First-principles data

When rhombohedral lanthanum aluminate (R-3c) is calculated with r²SCAN+D4, the E$_{f}$ is -3.68 eV/atom. Experimentally, it has a formation enthalpy of -3588 kJ/mol for La2Al2O6 (298 K).
We ran HSE06 on trigonal Cd$_{3}$MgS$_{2}$Te$_{2}$ (P3m1) (at 6 gigapascals) and found that its lowest optical-branch frequency at the BZ center (negative for an imaginary mode) is 16.96 cm^-1.
We ran HSE06 on cubic CdHfF$_{6}$ (Fm-3m) and found that its E$_{f}$ is -3.41 eV/atom.
We ran GFN1-xTB (tight binding) on trigonal W$_{3}$MoS$_{2}$Se$_{6}$ (P3m1) (+0.75% (0001) biaxial strain) (remark: doubtful: it relaxed to a cell whose proportions differ from the given one's by over 8%) and found that its computed band gap E$_{g}$ is 0.87 eV.
When monoclinic nickel diphosphide (C2/c) is calculated with GAM, the lowest optical-branch frequency at the BZ center (negative for an imaginary mode) is 123.8 cm^-1.
When trigonal HfSn$_{4}$S$_{3}$Se$_{7}$ (P3m1) is calculated with TASK, the direction-averaged hole mass m$_{h}$ (harmonic mean) is 0.344 m₀.
When delafossite silver indium oxide (-1.6% (11-20) biaxial strain) is calculated with PBEsol, the c is 18.52 Å, the ρ is 7.339 g/cm3, the avg. NN distance r$_{NN}$ is 2.064 Å, the shortest Ag–neighbor distance in the first coordination shell is 2.035 Å, the largest Ag–ligand distance in the first coordination shell is 2.035 Å and the strain along the (11-20) plane normal is 1.639 %. In the lab, unstrained AgInO2 (3-layer polytype, R-3m) shows a = 3.277, c = 18.887 Å (powder XRD).
We ran r²SCAN on BaAuGe (P63/mmc) and found that its ρ$_{0λ}$ along c is 60.03 10⁻¹⁶ Ω m².
We ran PBEsol on rhombohedral NiSnSb (R-3m) and found that its computed band gap E$_{g}$ is 0.00 eV.
When rhombohedral AgBr$_{3}$ (R-3m) is calculated with r²SCAN, the cell length a is 4.237 Å, the c is 24.23 Å, the ρ is 4.596 g/cm3 and the avg. NN distance r$_{NN}$ is 2.641 Å.
We ran HISS+SOC on orthorhombic Rb$_{2}$Au$_{2}$HfS$_{4}$ (C222) (same cell size and shape as Rb$_{2}$Ag$_{2}$HfS$_{4}$) and found that its computed lowest direct bandgap is 2.538 eV.
We ran PBEsol on Eu10MgCd (I4/mmm) and found that its bulk modulus B$_{0}$ is 19 GPa.
We ran PBEsol on tetragonal SnSe$_{2}$ (tin diselenide) (I-42d) (uniaxial [110] strain of -1.5%) (remark: doubtful: it relaxed to a cell whose proportions differ from the given one's by over 8%) and found that its lowest optical-branch frequency at the BZ center (negative for an imaginary mode) is 26.96 cm^-1.
We ran PBEsol on monoclinic BaPb$_{2}$O$_{3}$ (C2/c) and found that its bulk modulus B$_{0}$ is 39 GPa.
We ran PET-OMAD-S (machine-learned potential) on tetragonal Zn$_{2}$SbBr (P-4m2) and found that its VRH shear modulus G is 17.59 GPa, its polycrystalline Young's modulus (Hill) is 44.84 GPa, its elastic stiffness constant C$_{11}$ is 78.98 GPa, its elastic stiffness constant C$_{12}$ is 15.79 GPa, its elastic stiffness constant C$_{13}$ is 25.52 GPa and its elastic stiffness constant C$_{33}$ is 31.89 GPa.
We ran PBEsol on tetragonal GaAlPSb (P-4m2) and found that its V/N is 24.3 Å3/atom.